Simulation summary

r2SCAN+D3(BJ) gives HfS3 in P21/m (-4.5% uniaxial strain along [010], other dimensions held) a mean nearest-neighbor separation of 2.308 Å, a minimum first-shell coordination distance d_min of Hf of 2.545 Å and a longest Hf bond length in the first coordination shell of 2.692 Å. DFT (r2SCAN) gives Cs2ThIBr5 in Cm a volume of 42 Å^3/atom. DFT (r2SCAN) predicts that Ag2InAlTe4 in I-4 has a unit-cell edge length a of 6.447 Å, a unit cell dimension c of 12.47 Å, a density ρ of 5.564 g/cc and a mean nearest-neighbor separation of 2.700 Å. DFT (PBEsol) gives FePt2Zn in P4/mmm an elastic stiffness constant C12 of 106.6 GPa, an elastic stiffness constant C13 of 176.6 GPa, an elastic stiffness constant C33 of 282.8 GPa, an elastic stiffness constant C44 of 107.9 GPa, a maximum site-projected spin moment of 3.001 μB and a Poisson's ratio (Voigt–Reuss–Hill average) of 0.317. PET-OMat-S (machine-learned potential) gives W3Si4 in I4/mmm (remark: without LO-TO splitting) a highest Γ-point phonon frequency of 413 cm^-1. GFN1-xTB (tight binding) predicts that InN in F-43m (+1.6% biaxial strain in the (001) plane) has a volume of 18 Å^3/atom. In experiments on unstrained InN (P63mc), the volume is 15.39 Å³/atom (diffraction). DFT (PBEsol) predicts that SiC in Imm2 (remark: without LO-TO splitting) has a highest Γ-point phonon frequency of 918 cm^-1. Measurements on SiC (3-layer polytype, F-43m) find a highest zone-centre phonon of 795 cm⁻¹ (Raman). MACE-MPA-0 (machine-learned potential) gives Nb2Ru3Sn2 in R3m (remark: without LO-TO splitting) a highest Γ-point phonon frequency of 236 cm^-1.